With r2SCAN+rVV10, we obtain for GeSb2S4 (R3m, No. 160) (remark: doubtful: the gap is so narrow that the bands may be inverted) a hole effective mass m_h* harmonically averaged over directions of 1.758 m_e.
With rigid-ion Morse (force field), we obtain for NiAl2O4 spinel (-0.75% strain applied along the [110] axis) a strain energy of 0.385 meV atom⁻¹ and a stress along the uniaxial loading direction (positive for tension) of -1.749 GPa.
Calculations on Ge2ZnO3 (P4mm, No. 99) with rev-vdW-DF2 yield a formation enthalpy of -1.16 eV atom⁻¹.
With PET-OMat-S (machine-learned potential), we obtain for CuPd2AuSn2 (P-3m1, No. 164) (P = 5 GPa) a V/N of 16.9 Å^3/atom.
Calculations on MoReS4 (Pm, No. 6) (+0.5% strain applied along the [100] axis) with r2SCAN+D3(BJ) yield a maximum distance from S to its first-shell neighbors of 2.454 Å and an average lateral strain of -0.128 %.
With r²SCAN, we obtain for SnReS4 (Imma, No. 74) (remark: doubtful: it includes the strain energy of another functional's geometry) a formation enthalpy of -0.40 eV atom⁻¹.
Calculations on an ultrathin sheet of WTeSe (fixed WTeS cell) with PET-OMAD-S (machine-learned potential) yield a wavenumber of the lowest-lying optical phonon at the Brillouin zone centre (negative if imaginary) of 85.83 cm-1.
Calculations on CdGe2I6 (P-3m1, No. 164) (shear strain of +2.25% between the [11-20] and [1-100] directions) with HSE06@PBE yield a calculated E_gap of 2.45 eV.
Calculations on double perovskite Ba2NdNbO6 with PBE yield a Nd-site bond length averaged over the 6 nearest neighbours of 2.335 Å.
Calculations on K5NaSe3 (P-62m, No. 189) (fixed Rb5NaSe3 cell) with r²SCAN yield an electron effective mass of 0.31 m_e.
With r²SCAN, we obtain for Sr3HfTi2O9 (P4/mmm) (remark: doubtful) a hole effective mass m_h* harmonically averaged over directions of 1.633 m_e.
With r2SCAN+D3(BJ), we obtain for AuGaSSe (Cm, No. 8) (+1% (001) biaxial strain) a V/N of 22.4 Å^3/atom.
Calculations on rutile HfO2 (P42/mnm) with MACE-MPA-0+D3(BJ) (machine-learned potential) yield a Debye characteristic temperature from elastic data of 477.8 K. As measured, HfO2 (P21/c) has a Debye temperature of 484 K (polycrystal, from elastic constants, from sonic-resonance elastic moduli).
With PBEsol, we obtain for InGa2P3 (P3m1) a density ρ of 4.404 g/cm^3, a mean NN distance of 2.380 Å, a lattice parameter a of 3.946 Å, a length of lattice vector c of 9.710 Å and a P-site bond length averaged over the 4 nearest neighbours of 2.422 Å.
Calculations on GeSi4C (P3m1, No. 156) (-1% (0001) biaxial strain) with PBEsol yield a lattice parameter a of 3.576 Å, a length of lattice vector c of 9.098 Å, a density ρ of 3.247 g/cm^3, a mean NN distance of 2.127 Å, a shortest Si–neighbor distance in the first coordination shell of 1.904 Å and a maximum distance from Si to its first-shell neighbors of 2.373 Å.
Calculations on Al6N5P (P3m1, No. 156) with PET-OMat-S (machine-learned potential) (remark: without LO-TO splitting) yield a highest Γ-point phonon frequency of 810 cm-1.